DFT results

Calculations on the cobalt nickel silicide CoNiSi [No. 156] with MACE-MPA-0 (machine-learned potential) yield a mean atomic volume of 10.7 Å³ per atom.
Calculations on intermetallic Cu5NiSn2 [No. 38] (-2% (010) biaxial strain) with GGA-PBEsol yield a DOS within ~0.2 eV of E_F of 0.388 states/eV per atom and an average in-plane stress (tensile positive) of -3.003 GPa.
With r²SCAN+rVV10, we obtain for Ga2Al4N3Sb3 [P3m1] (at 0.5 GPa) a unit-cell edge length a of 3.117 Å, a c-axis length of 24.80 Å, a density ρ of 5.210 g/cc, a mean NN distance of 2.204 Å, a shortest N–X distance (X in the first shell) of 1.869 Å and a maximum distance from N to its first-shell neighbors of 2.080 Å.
With optB88-vdW, we obtain for ReWS2Se2 [No. 156] a heat of formation of -0.52 eV/atom.
With GGA-PBEsol, we obtain for intermetallic NiAl7 [No. 12] (-0.75% (001) biaxial strain) a maximum distance from Ni to its first-shell neighbors of 2.800 Å and a (001) out-of-plane strain of 0.626 %.
Calculations on the vanadium lead carbide V3PbC [No. 221] with GGA-PBE yield a net spin moment of 0.00 μB per atom.
With r²SCAN+rVV10, we obtain for the tantalum selenide Ta2Se5 [No. 10] (remark: doubtful: it includes the strain energy of another functional's geometry) a structural energy difference relative to the Cmmm form of -0.11 meV atom⁻¹.
Calculations on ZrSiO4 [No. 216] with GGA-PBE yield a mean atomic volume of 23.9 Å³ per atom. When ZrSiO4 (I41/amd) is measured, the volume is 10.95 Å³/atom (diffraction).
With GGA-PBEsol, we obtain for the lithium tungsten oxide Li3W4O12 [No. 229] a density ρ of 6.948 g/cc, a mean NN distance of 2.041 Å, a unit-cell edge length a of 7.681 Å and a mean distance between the lithium site and the 12 closest atoms of 2.706 Å.
With GGA-PBE, we obtain for the cesium tantalum niobium oxide Cs2TaNbO6 [No. 225] (remark: without LO-TO splitting) a highest phonon wavenumber at q = 0 (without LO–TO splitting) of 728 cm^-1.
Calculations on the barium lead titanium oxide BaPbTi2O6 [No. 225] with PET-OMat-S (machine-learned potential) yield a mean atomic volume of 12.8 Å³ per atom.
Calculations on ordered GaAs0.25P0.75 [No. 215] (-2.4% axial strain in the [110] direction) with GLLB-SC yield a computed direct band gap of 1.894 eV.
Calculations on intermetallic HfW [No. 123] with AM05 yield a DOS within ~0.2 eV of E_F of 0.998 states/eV per atom and an average Fermi velocity of 4.831 10⁵ m/s.
Calculations on the zirconium fluoride ZrF4 [No. 68] (6 GPa) with PBE+D3(BJ) yield a mean atomic volume of 11.3 Å³ per atom. Experimentally, ZrF4 (P42/m) at ambient pressure has a volume of 12.04 Å³/atom (293 K, diffraction).
Calculations on BaCrSb2 [I4/mmm] (at 1.5 GPa) with GGA-PBEsol yield a net spin moment of 0.00 μB per atom.
With MACE-MPA-0 (machine-learned potential), we obtain for HfGeO4 [No. 113] a mean atomic volume of 11.1 Å³ per atom. When HfGeO4 (I41/a) is measured, the volume is 10.34 Å³/atom (diffraction).
Calculations on Mg2ScSe3F [No. 187] with GGA-PBEsol yield a unit-cell edge length a of 3.788 Å, a c-axis length of 10.19 Å, a density ρ of 4.583 g/cc, a mean NN distance of 2.551 Å, a shortest Sc–X distance (X in the first shell) of 2.187 Å and a maximum distance from Sc to its first-shell neighbors of 2.187 Å.
With MACE-MPA-0 (machine-learned potential), we obtain for GeTi2O6 [No. 5] a VRH shear modulus G of 17.02 GPa, a VRH-averaged elastic modulus E of 39.46 GPa, a Poisson's ratio (Hill) of 0.160, a longitudinal acoustic velocity (polycrystalline average) of 3.957 km/s, a S-wave velocity of the polycrystalline material of 2.518 km/s and a θ_D^el of 313.5 K.
Calculations on thorianite (ThO2) (-2% (001) biaxial strain) with GGA-PBEsol yield a mean atomic volume of 14.0 Å³ per atom. Experimentally, unstrained ThO2 (Fm-3m) has a volume of 14.57 Å³/atom (diffraction).
Calculations on intermetallic Pd2AgAu [No. 225] with PET-OMat-S (machine-learned potential) yield a single-crystal elastic constant C11 of 130.5 GPa, a single-crystal elastic constant C12 of 131.0 GPa and a single-crystal elastic constant C44 of 79.80 GPa.
Calculations on the tungsten rhenium sulfide WReS4 [No. 187] (1.5 GPa) with optB88-vdW yield a DOS within ~0.2 eV of E_F of 0.588 states/eV per atom, a spin polarization around the Fermi energy of 6.33 % and a max. atomic spin moment m_s of 0.170 μ_B.
Calculations on the potassium sodium chloride K2NaCl3 [No. 164] (+2.4% (0001) biaxial strain) with r²SCAN+D3(BJ) yield an E(ε) − E(0) of 2.446 meV atom⁻¹ and an average in-plane stress (tensile positive) of 0.724 GPa.
Calculations on Ca2Ta2O7 [Fd-3m] with mBJ yield a computed bandgap energy of 3.15 eV.
With GFN1-xTB (tight binding), we obtain for CuPt-ordered Al0.5Ga0.5As a VRH shear modulus G of 28.96 GPa, a VRH-averaged elastic modulus E of 75.08 GPa and a structural energy difference relative to the Pmn21 form of -2.75 meV atom⁻¹.